Calculated properties

## ZnMnSi2O6 (P21/c), (120) surface
r2SCAN+U results
E_surf: 1.05 J/m2

## half-Heusler TiPtGe (F-43m)
r2SCAN meta-GGA results
bulk modulus: 167 GPa

## Hf2CuSi2 (P4/mbm), (210) surface
r2SCAN meta-GGA results
E_vac − EF: 4.32 eV

## N₃ScTi₂ (I4/mmm)
DFT (PBEsol) results
intrinsic (phonon-limited) resistivity along the easy transport direction at 300 K: 20.56 μΩ·cm
electrical resistivity anisotropy ratio (max/min): 1.11
Ziman resistivity ρe-ph at T = 77 K: 1.67 μΩ·cm
temperature coefficient of the phonon-limited resistivity at 300 K: 0.441 % per K
Drude transport lifetime τtr at T = 300 K: 6.2 fs
ħω_p (PBEsol): 5.98 eV

## Cu₃H₂Mo₂O₁₀ (P1̄)
r2SCAN+U results
cell volume per atom: 12.2 A^3/atom
measured: volume 12.19 Å³/atom (296 K, diffraction)

## Al₃CZr₃ (Fd3̄m)
phonons alone in PBEsol, at 300 K results
electron MFP at 300 K: 1.8 nm

## Ag₃Al(022̄1) slab (R3)
r2SCAN meta-GGA results
E_surf: 1.06 J/m2

## Li₄O₈Sn₃ (R3̄m)
HSE06 hybrid DFT results
enthalpy of formation: -1.74 eV per atom

## CaF2 (Pnma), (011) surface
r2SCAN+rVV10 results
E_surf: 0.81 J/m2
measured: CaF2 (phase not stated): surface energy 0.45 J/m² (78 K)

## CaInNO (Pca2₁)
HSE06 hybrid DFT results
calculated Eg: 2.02 eV

## calcium metavanadate (CaV₂O₆) (Pbcn)
r2SCAN's bands fitted to HSE06's (with spin-orbit coupling) results
HSE06+SOC band gap of the bands used: 3.83 eV

## La₂Ni₂Zn (Immm)
r2SCAN+rVV10 results
shear elastic modulus: 21 GPa
elastic modulus: 58 GPa